Calculated properties

Within SevenNet-l3i5 (machine-learned potential), Li2NF (space group P-6m2, No. 187) is found to have a ΔH_f of -1.55 eV per atom.
zinc-blende cadmium(II) sulfide (space group F-43m, No. 216) was studied in PET-MAD-S 1.6 (machine-learned potential), where its ΔH_f equals -0.83 eV per atom. Measurements on it find a formation enthalpy of -147.6 kJ/mol (powder, 298 K, oxide melt drop solution calorimetry).